- FeCo$_5$ in P2/m: PBEsol computed electronic band gap 0.0 eV
- SnGeTe$_2$ in Cm, (010)-oriented surface, 4.3 Å thick: PBE valence band maximum below the vacuum level 4.6 eV
- Zn$_3$TeO$_6$ in R3, neutral Zn monovacancy (site 3 of 3), supercell size: 40 atoms: PBEsol total spin magnetic moment of the cell 2 μB, maximum local spin moment 0.122 μB
- ThGeTe in I4/mmm: r²SCAN+SOC (remark: doubtful) density of states within about 0.4 eV of the Fermi energy 0.205 states/eV per atom
- A-type Lu$_2$O$_3$, (0001)-oriented surface, 17.3 Å thick: PBE valence band maximum below the vacuum level 6.6 eV
- KAlF4 in I-4m2, (100) surface, 11.0 Å film: HSE06@PBE computed minimum vertical band gap 8.366 eV
- beta-CoAl: PBE (remark: doubtful) density of states within about 0.4 eV of the Fermi energy 0.449 states/eV per atom
- TiNbC$_2$ in R$\bar{3}$m, (10$\bar{1}$0)-oriented surface, 4.5 Å thick: r²SCAN+rVV10 density of states within about 0.2 eV of the Fermi energy 0.635 states/eV per atom
- PdCrO2 in R-3m, neutral C interstitial, 28-atom cell, from the pure elements: PBE (remark: not the ground state) formation energy E$_f$ 2.6 eV
- cubic BaTiO3 in Pm-3m: HSE06 computed electronic band gap 3.3 eV; vs measured: band gap 3.41 eV (thermal gap from high-temperature equilibrium conductivity (above 600 C), conductivity minimum vs PO2)
- TaSi$_5$C$_6$ in P3m1, neutral Si monovacancy (site 2 of 5), supercell size: 48 atoms: r2SCAN density of states within about 0.4 eV of the Fermi energy 0.190 states/eV per atom
- MgSnN2 in P3m1: PBE+D3(BJ) computed HOMO-LUMO energy gap ΔE$_{HL}$ 0.000 eV
- LiInS$_2$ in R3m: MACE-MPA-0 (machine-learned potential) average volume per atom 21 Å³ per atom; vs measured: LiInS2 (Pna21): volume 22.43 Å³/atom (diffraction)
- InAlNSb in P3m1, (11-20) surface, 5.8 Å film: optB88-vdW specific surface energy 0.5 J m⁻²
- InHF$_2$ in P4/mmm: HSE06 computed widest gap in the density of states around E$_F$ 2.398 eV, computed HOMO-LUMO energy gap ΔE$_{HL}$ 2.398 eV
- AlIn$_3$P$_4$ in P$\bar{4}$3m: PBE density 4.148 g/cm³, mean nearest-neighbour (NN) spacing 2.468 angstrom, unit-cell parameter a 5.831 angstrom, average bond length from In to its 4 closest atoms 2.566 angstrom, average bond length from Al to its 4 closest atoms 2.410 angstrom